* monoclinic ferrocene (C<sub>10</sub>H<sub>10</sub>Fe), under 3 GPa: GW (G0W0@HSE06) theoretical direct band gap 5.269 eV
* Zn<sub>4</sub>AuAgCu<sub>6</sub> [I4/mmm]: r²SCAN mass per unit volume 10.02 g/cm3, mean nearest-neighbour distance 2.538 angstrom, lattice constant a 4.176 angstrom, cell length c 18.01 angstrom, mean first-shell distance at the Cu site 2.712 angstrom
* Mo<sub>2</sub>TiSi<sub>3</sub>Ge<sub>3</sub> [C2], uniaxial [010] strain of +2.4%: LDA theoretical energy band gap 0.0 eV
* B2 plutonium monoselenide: MS0 mean atomic volume 22 Å³ per atom; vs lab value: PuSe (Fm-3m): volume = 24.05 Å³/atom (diffraction)
* ordered Mg<sub>0.2</sub>Zn<sub>0.8</sub>O [Immm]: r²SCAN formation enthalpy -1.9 eV/atom
* TaLa<sub>2</sub>NaO<sub>6</sub> [P2<sub>1</sub>/c]: PET-OMAD-S (machine-learned potential) mean atomic volume 14 Å³ per atom
* Ta<sub>2</sub>FeTeS<sub>5</sub> [Cm]: optB88-vdW (remark: doubtful: it includes the strain energy of another functional's geometry) formation enthalpy -0.9 eV/atom
* MgZn2O3 [P3m1]: PBEsol formation enthalpy -1.9 eV/atom
* SnRaCl<sub>6</sub> [R-3]: MS1 mean atomic volume 29 Å³ per atom
* AuCa<sub>2</sub>O<sub>2</sub>Cl [R-3m], (0001) in-plane biaxial strain of -1%: PBEsol mean atomic volume 18 Å³ per atom
* PdPt<sub>2</sub>Fe [Pmmm]: PBEsol density of states within about 0.2 eV of the Fermi energy 0.991 states/eV per atom, mean Fermi speed 3.540 10⁵ m/s, spin polarization ratio near the Fermi energy -0.01 %, isotropic shear modulus μ (Hill approximation) 86.22 GPa, isotropic Young's modulus in the Voigt–Reuss–Hill (VRH) scheme 230.7 GPa, largest local magnetic moment (spin contribution) 3.031 Bohr magnetons
* Pd<sub>6</sub>FeMg [P4/mmm]: PBEsol orbital magnetic moment of the most magnetic element 0.059 Bohr magnetons, ν (Hill average) 0.341, longitudinal sound speed in the polycrystalline material 4.949 km/s, transverse acoustic velocity v<sub>T</sub> in polycrystalline form 2.429 km/s, Debye temperature derived from elastic moduli 333.8 K
* HgSiSbAs [I212121]: PET-MAD-S 1.6 (machine-learned potential) mean atomic volume 27 Å³ per atom
* PdCrSe4 [P2/m], no spin: mBEEF (remark: doubtful: it includes the strain energy of another functional's geometry) energy difference ΔE relative to the ferromagnetically initialised solution 1710 meV per Cr atom
* PdW [P4/nmm]: PBEsol lowest ω<sub>opt</sub>(Γ) (< 0 if imaginary) -56.72 cm-1
* B82 InNi<sub>2</sub>: RPA@r2SCAN formation enthalpy 0.0 eV/atom